At the r2SCAN+rVV10 level, KLuS2 (space group R-3m) shows a ρ of 4.74 g/cm^3, an energy relative to the most stable decomposition products of -198 meV/atom and a cohesive energy of the solid of 5.06 eV per atom. At the DFT (r2SCAN) level, the cubic Mg4P6N12S (211) surface (space group I-43m, no. 217) (remark: may be polar) shows a surface energy γ of 2.19 J m-2. At the DFT (r2SCAN) level, rhombohedral DyBi3O6 (space group R-3, no. 148) shows a formation energy of -1.87 eV per atom. According to DFT (r2SCAN), Zr3Pd5 (space group P4/nmm) has a ρ of 9.52 g/cm^3, an energy relative to the most stable decomposition products of 30 meV/atom, a cohesive energy of the solid of 5.44 eV per atom and a density of states at the Fermi energy of 0.58 per eV per atom. According to DFT (r2SCAN), tetragonal ErZrOs2 (space group P4/mmm, no. 123) has a ρ of 14.58 g/cm^3 and a density of states at the Fermi energy of 0.388 per eV per atom. At the DFT (r2SCAN) level, monoclinic Ni5B2 (space group C2/c, no. 15) shows a magnetic moment per atom of 0.00 Bohr magnetons per atom. According to r2SCAN+rVV10, Cs3Sn2Br9 (space group P3m1) has a formation energy of -1.42 eV per atom. According to r2SCAN+rVV10, KSiHS (space group P21/m) has a hole effective mass in the heaviest direction of 8.14 m_e, a hole density-of-states effective mass of 1.47 m_e, a VB1–VB2 splitting at the VBM of 1.37 eV and a smallest energy separation to the next band among states near the valence band maximum of 1.21 eV. According to RPBE, the C15 SmRu2 (111) surface (remark: on (111), nearest to Ru) has a RPBE energy barrier for N2 dissociation from the molecularly adsorbed state of 0.74 eV and a RPBE dissociative adsorption energy of N2 (adjacent fragments) of -0.65 eV. According to r2SCAN, for its lowest face, cubic actinium nitride (space group Fm-3m, no. 225) has an E_surf of 0.52 J m-2 and an ionisation potential (IP) of the facet of 2.63 eV. At the BEEF-vdW level, cubic CaTbAl4 (space group F-43m, no. 216) shows a volume of 20.6 A^3/atom. At the DFT (r2SCAN) level, trigonal phosphorus oxynitride (space group P3_2, no. 145) shows a formation energy of -1.26 eV per atom. In experiments on PON (alloy, I-42d), the formation enthalpy is -371.7 kJ/mol (298 K, high-temperature solution calorimetry in sodium molybdate melt). At the DFT (r2SCAN) level, Mn3Si2Te6 (space group P-31c) shows a volume of 28.1 A^3/atom. According to r2SCAN+rVV10, the orthorhombic GeIrS (001) surface (space group Pca2_1, no. 29) has a surface energy γ of 0.98 J m-2. At the PBE (216 sites) and PyCCE level, the NV⁻ defect in 3C-SiC with germanium as the cap atom and an isotopic composition of 1.3% carbon-13 and 3.3% silicon-29 shows a number of nuclear memories per center of 0.544, a FID time T2* of 0.754 µs and a T2 (Hahn echo) of 1.64 ms. At the RPBE level, the hexagonal Ba2Bi (10-11) surface (space group P6_3/mmc, no. 194) shows an adsorption energy of atomic nitrogen at the GGA-RPBE level of -1.36 eV. According to hybrid DFT (HSE06), rhombohedral Sc6TeO12 (space group R-3, no. 148) has a computed Eg (direct) of 5.41 eV. At the DFT (r2SCAN) level, NaTaF6 (space group R-3) shows a ρ of 3.90 g/cm^3, an energy relative to the most stable decomposition products of -68 meV/atom and a cohesive energy of the solid of 5.26 eV per atom. At the vdW-DF3-opt2 level, monoclinic TlBiCl6 (space group C2, no. 5) shows a computed band gap Eg of 1.87 eV. At the r2SCAN, with faces that a learned potential relaxed and DFT didn't level, Mo5Sn (space group P4/nmm) shows a formation energy of a 5 nm nanoparticle from MLIP-relaxed slabs (no DFT relaxation) of 0.350 eV per atom. At the DFT (r2SCAN) level, rhombohedral AcGaO3 (space group R-3c, no. 167) (NSP calculation) shows a formation energy of -2.96 eV per atom. At the diode avalanche simulation with ionisation coefficients from HSE06-matched PBE bands and PBE phonons level, 1.7 µm of In4AsP3, doped to 1e15 cm⁻³ shows a reverse breakdown voltage VBR of 67.3 V. At the DFT (r2SCAN) level, Si: silicon with 2 B and 1 N added, and 2 Si removed, in charge state −1, structure 3111c3 shows an energy change from the start of -2.42 eV. At the DFT (r2SCAN) level, monoclinic TlHf2ZrS6 (space group C2/m, no. 12) shows a formation energy of -1.65 eV per atom.